Compound & Space group & Case & observed & Method & Result \\
\hline
rock-salt NaBr & #225 & +2.4% biaxial strain in the (001) plane & unstrained NaBr (B1, Fm-3m): refractive index = 1.6412 (at 589 nm); unstrained NaBr (Fm-3m): electronic permittivity = 2.59 & PBE+D3(BJ) & wavenumber of the lowest-lying optical phonon at the Brillouin zone centre (negative if imaginary) 118.5 cm⁻¹; average ε_∞ 2.862; n_∞ (orientational average) 1.692; optical anisotropy Δn (n_e − n_o) -0.003 \\
SnS2 & - & freestanding sheet, +1.5% biaxial strain in its plane & - & PW91 & wavenumber of the lowest-lying optical phonon at the Brillouin zone centre (negative if imaginary) 189.9 cm⁻¹ \\
ZrVSiGe & #25 & - & - & PET-MAD-S 1.6 (machine-learned potential) & wavenumber of the lowest-lying optical phonon at the Brillouin zone centre (negative if imaginary) 62.34 cm⁻¹ \\
WS2 & - & freestanding sheet & - & PET-OMat-S (machine-learned potential) & wavenumber of the lowest-lying optical phonon at the Brillouin zone centre (negative if imaginary) 287.9 cm⁻¹ \\